Computed values

Crystal	Space group	System	Functional	Remark	Result	experiment
Mn2Au5	C2/m, monoclinic	no spin	LDA	-	density of states within about 0.4 eV of the Fermi energy 0.934 states/eV per atom; energy relative to the FM-initialized state 641.0 meV per Mn atom	-
ScBiS3	P-1	-	r2SCAN	-	lattice parameter a 7.694 angstrom; unit-cell parameter b 7.861 angstrom; length of lattice vector c 10.34 angstrom; mass per unit volume 4.635 g/cm^3; mean nearest-neighbor separation 2.583 angstrom	-
CsInBiH	P3m1	-	r2SCAN	doubtful	theoretical lowest direct bandgap 0.218 eV	-
Tl4HClBr2	P2/m, monoclinic	-	r2SCAN	-	hole conductivity effective mass (directional harmonic mean) 0.571 mₑ; Hill-averaged shear modulus GH 6.19 GPa; VRH Young's modulus 16.71 GPa; polycrystalline Poisson's ratio ν (Hill average) 0.349; longitudinal acoustic velocity (polycrystalline average) 2.005 km s⁻¹	-
LuNiPb	P63mc, hexagonal	-	PBEsol+DMFT	-	theoretical energy band gap 0.00 eV	-
RbNaBa2P2	P-4m2	-	WC	-	theoretical energy band gap 0.77 eV	-
orthorhombic SiP	Cmc21, orthorhombic	-	CAM-B3LYP	doubtful: the k-mesh, or the interpolation on it, may be too coarse	theoretical lowest direct bandgap 5.719 eV	band gap = 1.71 eV
Ti2TaRu	Ama2	-	LDA	doubtful: it includes the strain energy of another functional's geometry	enthalpy of formation -0.26 eV per atom	-
Ta2PdS6	C2/m, monoclinic	+3% biaxial strain in the (100) plane	rVV10	-	strain energy per atom 12.26 meV/atom; direction-averaged in-plane stress σip (positive for tension) 3.222 GPa	-
Ba2Cu2Cd2Te5	C2/m, monoclinic	-	SevenNet-0 (machine-learned potential)	-	volume 32.7 Å³/atom	-
D019 Ni3In	-	at 4 GPa	PBEsol	-	theoretical energy band gap 0.00 eV	Ni3In (P63/mmc) at ambient pressure: band gap = 0 eV (a metal, no gap)
Mn2PdNiSb2	R3m, rhombohedral	-1% biaxial strain in the (0001) plane	r2SCAN	-	net spin moment 1.37 μB per atom	-
COTe	R3m	-	HSE06+D3	-	lowest zone-centre optic mode frequency (negative when imaginary) 71.08 cm^-1	-
MnCo4In3	R-3m, rhombohedral	+1.5% biaxial strain in the (0001) plane, other dimensions held	HSE06	-	theoretical energy band gap 0.00 eV	-
TiV5W2	I4/mmm, tetragonal	-	HSE06	doubtful: it includes the strain energy of another functional's geometry	enthalpy of formation 0.01 eV per atom	-
Sn3GeSi2	I-4m2, tetragonal	-	HSEsol	-	theoretical energy band gap 0.80 eV	-
Fe9Al3O2	P-3m1, trigonal	-	PBEsol	-	net spin moment 1.11 μB per atom	-
BaKNiF6	P312, trigonal	-	MACE-MPA-0 (machine-learned potential)	-	volume 18.7 Å³/atom	-
SrY2S3	P-3m1, trigonal	P3m1 order with 33% unlike pairs	PBEsol	doubtful: a label or description may not fit the structure that was computed	density of states within about 0.4 eV of the Fermi energy 0.341 states/eV per atom; energy difference ΔE with respect to the P-3m1 arrangement having 33% dissimilar-atom pairs 3.023 meV/atom	-
TaOsAgO6	P312	-	r2SCAN	-	density of states within about 0.2 eV of the Fermi energy 0.243 states/eV per atom; spin polarisation near the Fermi level 99.82 %; maximum site-projected spin moment 1.596 μB	-
orthorhombic perovskite YScO3	-	-3% uniaxial strain along [001]	evGW0@r2SCAN	-	theoretical lowest direct bandgap 7.283 eV; optical transition energy (median) 11.32 eV	-
C18H12N2S2	P-1, triclinic	-	HSEsol	-	theoretical energy band gap 0.91 eV	-
Rb4ZnCdSiSn	Cm	-	r2SCAN	-	enthalpy of formation -0.16 eV per atom	-
Ag4Ge2S4TeSe	Cm	-2% biaxial strain in the (001) plane	r2SCAN	-	theoretical energy band gap 0.73 eV	-